Computed values

Task: estimate the DFT (r2SCAN) result for Hf2Cu in C2/m.
Answer: unscreened free-electron (Drude) plasma energy 2.95 eV, minimum Drude plasma frequency over polarization directions 2.36 eV, energy of the lowest plasmon mode 15.71 eV, −ε′/ε″ (633 nm) 0.19, solar absorptance at zero transmittance 41 % and luminous transmittance of a 10 nm thick film 24 %

Q: What does r2SCAN+rVV10 give for InSnTe3 in C2/m?
A: The unscreened free-electron (Drude) plasma energy is 2.76 eV, the minimum Drude plasma frequency over polarization directions is 1.52 eV, the energy of the lowest plasmon mode is 14.94 eV, the solar absorptance at zero transmittance is 55 %, the luminous transmittance of a 10 nm thick film is 25 % and the width of the photon-energy range with hyperbolic dispersion is 0.34 eV.

Q: What does DFT (r2SCAN) give for BaPd2SnSb in P4/nmm?
A: The unscreened free-electron (Drude) plasma energy is 4.19 eV, the minimum Drude plasma frequency over polarization directions is 2.32 eV, the energy of the lowest plasmon mode is 11.44 eV, the −ε′/ε″ (633 nm) is 0.53, the solar absorptance at zero transmittance is 42 % and the luminous transmittance of a 10 nm thick film is 44 %.

Task: estimate the DFT (r2SCAN) result for AuBa2Mg in Amm2.
Answer: unscreened free-electron (Drude) plasma energy 2.83 eV, minimum Drude plasma frequency over polarization directions 2.26 eV, energy of the lowest plasmon mode 7.52 eV, −ε′/ε″ (633 nm) 1.3, solar absorptance at zero transmittance 35 % and luminous transmittance of a 10 nm thick film 55 %

Q: What does DFT (r2SCAN) give for TiVCo in Cmcm?
A: The unscreened free-electron (Drude) plasma energy is 3.87 eV, the minimum Drude plasma frequency over polarization directions is 2.80 eV, the energy of the lowest plasmon mode is 16.76 eV, the solar absorptance at zero transmittance is 41 %, the luminous transmittance of a 10 nm thick film is 17 % and the width of the photon-energy range with hyperbolic dispersion is 0.00 eV.

Task: estimate the DFT (r2SCAN) result for TiCo4Ga in F-43m.
Answer: unscreened free-electron (Drude) plasma energy 3.59 eV, energy of the lowest plasmon mode 15.77 eV, −ε′/ε″ (633 nm) 0.14, solar absorptance at zero transmittance 37 %, luminous transmittance of a 10 nm thick film 18 % and average imaginary part of the interband relative permittivity (800–2500 nm) 52

Task: estimate the DFT (r2SCAN) result for Sr2IrO4 in I41/acd.
Answer: unscreened free-electron (Drude) plasma energy 2.33 eV, minimum Drude plasma frequency over polarization directions 0.20 eV, energy of the lowest plasmon mode 1.22 eV, transparency bandwidth above the plasmon resonance 0.69 eV, solar absorptance at zero transmittance 74 % and luminous transmittance of a 10 nm thick film 69 %

Task: estimate the DFT (r2SCAN) result for AgCuY2 in P4/mmm.
Answer: unscreened free-electron (Drude) plasma energy 4.73 eV, minimum Drude plasma frequency over polarization directions 4.51 eV, energy of the lowest plasmon mode 11.73 eV, −ε′/ε″ (633 nm) 0.53, solar absorptance at zero transmittance 38 % and luminous transmittance of a 10 nm thick film 49 %

Q: What does DFT (r2SCAN) give for Cu2InS4Sn in I-42m?
A: The unscreened free-electron (Drude) plasma energy is 1.91 eV, the minimum Drude plasma frequency over polarization directions is 1.33 eV, the energy of the lowest plasmon mode is 0.66 eV, the onset of interband transitions is 0.90 eV, the transparency bandwidth above the plasmon resonance is 0.23 eV and the solar absorptance at zero transmittance is 73 %.

Task: estimate the DFT (r2SCAN) result for Ga2SiSnSr3 in Imm2.
Answer: unscreened free-electron (Drude) plasma energy 2.46 eV, minimum Drude plasma frequency over polarization directions 1.10 eV, energy of the lowest plasmon mode 11.77 eV, onset of interband transitions 0.36 eV, solar absorptance at zero transmittance 58 % and luminous transmittance of a 10 nm thick film 27 %

Q: What does DFT (r2SCAN) give for NbV2 in Fd-3m?
A: The unscreened free-electron (Drude) plasma energy is 3.32 eV, the energy of the lowest plasmon mode is 10.24 eV, the solar absorptance at zero transmittance is 37 %, the luminous transmittance of a 10 nm thick film is 11 % and the average imaginary part of the interband relative permittivity (800–2500 nm) is 48.

Q: What does DFT (r2SCAN) give for Ni5PdSbTe2 in I4mm?
A: The unscreened free-electron (Drude) plasma energy is 4.10 eV, the minimum Drude plasma frequency over polarization directions is 1.51 eV, the energy of the lowest plasmon mode is 16.36 eV, the −ε′/ε″ (633 nm) is 0.63, the solar absorptance at zero transmittance is 41 % and the luminous transmittance of a 10 nm thick film is 40 %.

Task: estimate the DFT (r2SCAN) result for Mg11PtSr in C2/m.
Answer: unscreened free-electron (Drude) plasma energy 4.72 eV, minimum Drude plasma frequency over polarization directions 4.45 eV, energy of the lowest plasmon mode 10.69 eV, −ε′/ε″ (633 nm) 1.3, solar absorptance at zero transmittance 21 % and luminous transmittance of a 10 nm thick film 28 %

Q: What does DFT (r2SCAN) give for B2Ca2InRh5 in P4/mbm?
A: The unscreened free-electron (Drude) plasma energy is 3.58 eV, the minimum Drude plasma frequency over polarization directions is 3.28 eV, the energy of the lowest plasmon mode is 12.74 eV, the solar absorptance at zero transmittance is 46 %, the luminous transmittance of a 10 nm thick film is 33 % and the width of the photon-energy range with hyperbolic dispersion is 0.00 eV.

Experiment gives S2Ta (P63/mmc) a plasma energy of 2.98 eV (roughly, in the basal plane, from the integrated optical conductivity, on a single crystal).
Task: estimate the r2SCAN+rVV10 result for S2Ta in R-3m.
Answer: unscreened free-electron (Drude) plasma energy 4.70 eV, minimum Drude plasma frequency over polarization directions 1.42 eV, energy of the lowest plasmon mode 21.69 eV, onset of interband transitions 0.88 eV, −ε′/ε″ (633 nm) 0.19 and solar absorptance at zero transmittance 55 %

Q: What does DFT (r2SCAN) give for N2SSc3 in P-3m1?
A: The unscreened free-electron (Drude) plasma energy is 3.82 eV, the minimum Drude plasma frequency over polarization directions is 1.75 eV, the energy of the lowest plasmon mode is 14.29 eV, the onset of interband transitions is 0.73 eV, the −ε′/ε″ (633 nm) is 0.07 and the solar absorptance at zero transmittance is 59 %.